Calculated properties

When TiAg2Al (P4/mmm) is calculated with DFT-r2SCAN, the volume is 16.6 Å³/atom.
We ran SevenNet-0 (machine-learned potential) on intermetallic SrLa2 (P-3m1) and found that its volume is 42.5 Å³/atom.
We ran DFT-r2SCAN on the sodium tantalum vanadium selenide Na2TaVSe4 (P-6m2) and found that its volume is 19.6 Å³/atom.
We ran BEEF-vdW on intermetallic Ta4ReWMn2 (Pmm2) and found that its volume is 15.7 Å³/atom.
We ran SevenNet-l3i5 (machine-learned potential) on intermetallic V2MnPd6 (C2/m) and found that its volume is 14.6 Å³/atom.
We ran MACE-MPA-0 (machine-learned potential) on intermetallic Mn3Fe (P63/mmc) and found that its volume is 10.6 Å³/atom.
We ran EAM (force field) on Fe2PdPt5 (I4/mmm) (remark: not the ground state) and found that its volume is 13.9 Å³/atom.
We ran SevenNet-0 (machine-learned potential) on AlGa3Mn3O12Y (R-3) (remark: not the ground state) and found that its volume is 10.1 Å³/atom.
When the potassium erbium telluride KErTe2 (R-3m) is calculated with DFT-r2SCAN, the volume is 35.5 Å³/atom. As measured, it has a volume of 34.06 Å³/atom (diffraction).
When the barium hafnium zirconium fluoride Ba2HfZrF12 (C222) is calculated with DFT-r2SCAN, the volume is 14.8 Å³/atom.
We ran DFT-r2SCAN on the barium ruthenium arsenide BaRuAs (P4/nmm) and found that its volume is 29.2 Å³/atom.
We ran PET-OMAD-S (machine-learned potential) on Ag2HfS2Te (C2/m) and found that its volume is 24.6 Å³/atom.